Calculated properties

## ordered Hf₀.₇₅Zr₀.₂₅O₂ (No. 115)
DFT-PBE results
density: 9.133 g/cm³
mean distance to the nearest neighbour: 2.071 Å
lattice constant a: 3.608 Å
lattice constant c: 10.54 Å
mean distance from the Zr site to its 4 nearest neighbours: 2.075 Å

## zirconium chromium nitride ZrCrN₂ (No. 123)
DFT (LDA) results
net moment: 0.67 μB per atom

## Ga₅BP₆ (No. 8)
PET-OMat-S (machine-learned potential) results
energy of formation: -0.34 eV per atom

## ordered In₀.₂₅Ga₀.₇₅S (No. 156)
PBE0@PBE results
calculated band gap: 2.78 eV

## CuNi3In2 (P-6m2), +0.5% biaxial strain in the (0001) plane
DFT-PBEsol results
volume: 15.5 Å³ per atom

## AuNaClBr (No. 160), on the lattice of NaAgClBr
DFT-PBE results
remark: without LO-TO splitting
top optical phonon: 152 cm⁻¹

## ytterbium silicide YbSi (No. 63), +3% biaxial strain in the (100) plane, other dimensions held
DFT-PBEsol results
density of states within about 0.2 eV of the Fermi level: 1.949 states/eV per atom
mean Fermi velocity: 1.145 10⁵ m/s

## TiS₂ (titanium(IV) sulfide) (No. 164), +1% biaxial strain in the (0001) plane
GFN1-xTB (tight binding) results
remark: doubtful: it relaxed to a cell whose proportions differ from the given one's by over 8%
volume: 17.6 Å³ per atom
experiment: unstrained TiS2 (P-3m1): volume = 18.96 Å³/atom (diffraction)